According to EAM (force field), Au5Cu3 (P4/mmm) has a G_VRH of 35.12 GPa, a Hill Young's modulus E_H of 97.22 GPa, an elastic tensor component C11 of 200.4 GPa, an elastic tensor component C12 of 105.6 GPa, an elastic tensor component C13 of 129.8 GPa and an elastic tensor component C33 of 141.8 GPa.
According to SevenNet-0 (machine-learned potential), CrCo4 (I4/m) has a G_VRH of 49.76 GPa, a Hill Young's modulus E_H of 133.5 GPa, an elastic tensor component C11 of 198.5 GPa, an elastic tensor component C12 of 115.2 GPa, an elastic tensor component C13 of 122.5 GPa and an elastic tensor component C33 of 155.8 GPa.
According to PET-OMat-S (machine-learned potential), Mn7FeB8 (Cm) has a G_VRH of 169.1 GPa, a Hill Young's modulus E_H of 410.8 GPa, a frequency of the highest optical mode at Γ in the computed cell of 751.9 cm⁻¹, a mixing energy relative to MnB and FeB in the Pnma structure of 0.991 meV/atom, a ν (Hill average) of 0.215 and a polycrystalline P-wave velocity of 8.422 km/s.
At the PBEsol level, YBiSe (P4/nmm) shows a G_VRH of 37.18 GPa, a Hill Young's modulus E_H of 94.64 GPa, an elastic tensor component C11 of 119.9 GPa, an elastic tensor component C12 of 76.79 GPa, an elastic tensor component C13 of 26.78 GPa and an elastic tensor component C33 of 129.1 GPa.
At the MACE-MPA-0 (machine-learned potential) level, Al3PAs2 (C2) shows a G_VRH of 38.95 GPa, a Hill Young's modulus E_H of 102.0 GPa, a ν (Hill average) of 0.309, a H_V (empirical estimate) of 5.882 GPa, a polycrystalline P-wave velocity of 6.610 km/s and a polycrystalline transverse sound velocity of 3.472 km/s.
At the PBEsol level, SrTlO2Br (P21/m) shows a G_VRH of 12.43 GPa, a Hill Young's modulus E_H of 33.72 GPa, a ν (Hill average) of 0.357, a polycrystalline P-wave velocity of 3.188 km/s and a polycrystalline transverse sound velocity of 1.504 km/s.
At the PBEsol level, B1 KI shows a G_VRH of 6.27 GPa, a Hill Young's modulus E_H of 16.15 GPa, an elastic tensor component C11 of 31.19 GPa, an elastic tensor component C12 of 3.48 GPa, an elastic tensor component C44 of 3.44 GPa and a ν (Hill average) of 0.288. In experiments on it, the shear modulus is 6.2 GPa (cubic), the Young's modulus is 15.34 GPa (NaCl structure, polycrystal, 298 K, Voigt-Reuss-Hill average of single-crystal constants, from single-crystal elastic constants), the C11 is 27.1 GPa (ultrasonic pulse technique), the C12 is 4.5 GPa (NaCl type, single crystal, 298 K), the C44 is 3.7 GPa (rocksalt) and the Poisson's ratio is 0.3.
At the MACE-MPA-0 (machine-learned potential) level, Ga2ScAlO6 (R3) shows a G_VRH of 85.07 GPa, a Hill Young's modulus E_H of 222.2 GPa, a frequency of the highest optical mode at Γ in the computed cell of 657.0 cm⁻¹, a mixing energy relative to GaAlO3 and GaScO3 in the R3c structure of 18.77 meV/atom, a ν (Hill average) of 0.306 and a polycrystalline P-wave velocity of 7.781 km/s.
At the PBEsol level, LuHOSe (P21/m) shows a G_VRH of 28.88 GPa, a Hill Young's modulus E_H of 76.28 GPa, a ν (Hill average) of 0.321, a polycrystalline P-wave velocity of 3.880 km/s and a polycrystalline transverse sound velocity of 1.993 km/s.
At the MACE-MPA-0 (machine-learned potential) level, Ba5SeS3Te (Imm2) shows a G_VRH of 23.16 GPa, a Hill Young's modulus E_H of 58.22 GPa, a frequency of the highest optical mode at Γ in the computed cell of 212.3 cm⁻¹, a mixing energy relative to Ba5Se4Te and Ba5S4Te in the Immm structure of 5.729 meV/atom, a ν (Hill average) of 0.257 and a polycrystalline P-wave velocity of 3.965 km/s.
At the r²SCAN level, LaScO3 (R-3) shows a G_VRH of 48.16 GPa, a Hill Young's modulus E_H of 129.4 GPa, an elastic tensor component C11 of 233.6 GPa, an elastic tensor component C12 of 128.1 GPa, an elastic tensor component C13 of 92.12 GPa and an elastic tensor component C33 of 173.0 GPa.
At the rVV10 level, Ni4Br5Cl3 (P1) shows a G_VRH of 9.69 GPa, a Hill Young's modulus E_H of 25.65 GPa, a frequency of the highest optical mode at Γ in the computed cell of 340.7 cm⁻¹, a mixing energy relative to NiCl2 and NiBr2 in the P21/c structure of 2.624 meV/atom and a ν (Hill average) of 0.324.
According to SevenNet-0+D3(BJ) (machine-learned potential), Ba3HfSn2O9 (P-3m1) has a G_VRH of 88.50 GPa, a Hill Young's modulus E_H of 221.4 GPa, an elastic tensor component C11 of 264.9 GPa, an elastic tensor component C12 of 88.78 GPa, an elastic tensor component C13 of 90.56 GPa and an elastic tensor component C33 of 263.7 GPa.
At the PBEsol level, Mg3ZnAg2F10 (Cm) shows a G_VRH of 24.37 GPa, a Hill Young's modulus E_H of 65.83 GPa, a frequency of the highest optical mode at Γ in the computed cell of 498.1 cm⁻¹, a mixing energy relative to Mg2AgF5 and Zn2AgF5 in the Cmcm structure of 0.198 meV/atom, a ν (Hill average) of 0.351 and a polycrystalline P-wave velocity of 4.860 km/s.
According to PET-OMAD-S (machine-learned potential), PtAg8 (I4/mmm) has a G_VRH of 42.49 GPa, a Hill Young's modulus E_H of 114.7 GPa, an elastic tensor component C11 of 196.7 GPa, an elastic tensor component C12 of 77.05 GPa, an elastic tensor component C13 of 107.8 GPa and an elastic tensor component C33 of 162.7 GPa.
According to r²SCAN, ZrSi2C3 (Cm) has a G_VRH of 71.84 GPa, a Hill Young's modulus E_H of 191.3 GPa, a ν (Hill average) of 0.331, a polycrystalline P-wave velocity of 8.248 km/s, a polycrystalline transverse sound velocity of 4.144 km/s and a Debye temperature (elastic) of 602.1 K.
At the PET-OMAD-S (machine-learned potential) level, Ga3Al2As4Sb (Cm) shows a G_VRH of 35.13 GPa, a Hill Young's modulus E_H of 88.36 GPa, a ν (Hill average) of 0.258, a H_V (empirical estimate) of 5.304 GPa, a polycrystalline P-wave velocity of 4.757 km/s and a polycrystalline transverse sound velocity of 2.718 km/s.
According to HSE06, YSe2 (P-1) has a G_VRH of 25.84 GPa, a Hill Young's modulus E_H of 68.10 GPa, a ν (Hill average) of 0.318, a polycrystalline P-wave velocity of 4.328 km/s, a polycrystalline transverse sound velocity of 2.237 km/s and a Debye temperature (elastic) of 250.2 K.
According to SevenNet-0 (machine-learned potential), Mo3N2 (R-3m) has a G_VRH of 90.67 GPa, a Hill Young's modulus E_H of 249.8 GPa, an elastic tensor component C11 of 458.5 GPa, an elastic tensor component C12 of 287.1 GPa, an elastic tensor component C13 of 236.2 GPa and an elastic tensor component C33 of 637.7 GPa.
At the SevenNet-0 (machine-learned potential) level, Mg3Pt7 (C2/m) shows a G_VRH of 37.12 GPa, a Hill Young's modulus E_H of 103.7 GPa, a ν (Hill average) of 0.396, a polycrystalline P-wave velocity of 3.769 km/s, a polycrystalline transverse sound velocity of 1.562 km/s and a Debye temperature (elastic) of 210.1 K.
According to PET-OMAD-S (machine-learned potential), Hf3GeCN (P-3m1) has a G_VRH of 99.34 GPa, a Hill Young's modulus E_H of 250.9 GPa, an elastic tensor component C11 of 293.2 GPa, an elastic tensor component C12 of 102.6 GPa, an elastic tensor component C13 of 128.5 GPa and an elastic tensor component C33 of 280.7 GPa.
At the optB88-vdW level, AuCuIn2Te4 (I-4) shows a G_VRH of 14.76 GPa, a Hill Young's modulus E_H of 39.72 GPa, an elastic tensor component C11 of 54.97 GPa, an elastic tensor component C12 of 36.97 GPa and an elastic tensor component C13 of 36.78 GPa.
At the r²SCAN level, YLuGe2O7 (C2) shows a G_VRH of 51.68 GPa, a Hill Young's modulus E_H of 136.9 GPa, a mixing energy relative to Lu2Ge2O7 and Y2Ge2O7 in the C2/m structure of -2.301 meV/atom, a ν (Hill average) of 0.325, a polycrystalline P-wave velocity of 5.923 km/s and a polycrystalline transverse sound velocity of 3.017 km/s.
At the SevenNet-l3i5 (machine-learned potential) level, Sc2Pt3Sn (P-3m1) shows a G_VRH of 18.18 GPa, a Hill Young's modulus E_H of 52.24 GPa, an elastic tensor component C11 of 192.8 GPa, an elastic tensor component C12 of 126.6 GPa, an elastic tensor component C13 of 104.4 GPa and an elastic tensor component C33 of 188.4 GPa.